Computed values

crystal, symmetry, case, theory, mean atomic volume [Å³/atom], measured
WAg, Cmmm, -, r2SCAN, 16.6, -
InS, P63/mmc, -, MACE-MPA-0+D3(BJ) (machine-learned potential), 27.1, InS (Pnnm): volume 23.29 Å³/atom (diffraction)
Si5C4Ge, Cm, +1% uniaxial strain along [100], PBEsol, 12.0, -
CSi3, P-4m2, -, PBEsol, 14.6, -